DFT results

NiNb2S5 (Cmcm); GFN1-xTB (tight binding) (remark: doubtful: it relaxed to a cell whose proportions differ from the given one's by over 8%); V/N 16.3 Å3/atom
PbAl2Te4 (I422); revPBE; V/N 34.2 Å3/atom
GaBNP (P3m1, No. 156), under 1 GPa pressure; DFT-LDA; V/N 12.6 Å3/atom
ZnSe, -2% uniaxial strain parallel to [111]; GGA-PBE; V/N 24.1 Å3/atom [measured: unstrained ZnSe (F-43m): volume = 22.76 Å³/atom (diffraction)]